Calculated properties

Ga2NiBa [R-3m] / GGA-PBEsol / atomic volume 22 Å3/atom
PtV3Zr2 [P63/mmc] / r²SCAN / atomic volume 17 Å3/atom
ordered Nb3Mo0.5W0.5 [Cmmm] / SevenNet-l3i5 (machine-learned potential) / atomic volume 18 Å3/atom
tetragonal IrTi / GGA-PBEsol / atomic volume 15 Å3/atom; vs observed: volume = 14.74 Å³/atom (diffraction)
Al2Ni2TaGe [I4/mmm] / HSEsol / atomic volume 13 Å3/atom
Co3Pd [P63/mmc] / MEAM (force field) / atomic volume 12 Å3/atom
PdBaCl4 [Pbcn] / MACE-MPA-0 (machine-learned potential) / atomic volume 29 Å3/atom; vs observed: volume = 27.02 Å³/atom (diffraction)
V4Ru8Ga3Si [Pmmm] / GGA-PBEsol / atomic volume 13 Å3/atom
Cd2SnS4 [I-4] / PET-OMAD-S (machine-learned potential) / atomic volume 25 Å3/atom
CoCu4Al5 [C2/m] / SevenNet-0 (machine-learned potential) / atomic volume 14 Å3/atom
ordered In0.75Ga0.25Sb0.5As0.5 [Amm2] / WC / atomic volume 31 Å3/atom
ordered Hf0.5Zr1.5MoGe2 [Amm2] / PET-OMat-S (machine-learned potential) / atomic volume 18 Å3/atom
ordered Na0.25Li0.75HSe [P2] / GGA-PBEsol / atomic volume 19 Å3/atom
PdCs2TeO6 [P-3m1] / SevenNet-0 (machine-learned potential) / atomic volume 21 Å3/atom
LaCu2P2 [I4/mmm] / GGA-PBEsol / atomic volume 16 Å3/atom
VCo2Ni [R-3m] / GGA-PBEsol / atomic volume 11 Å3/atom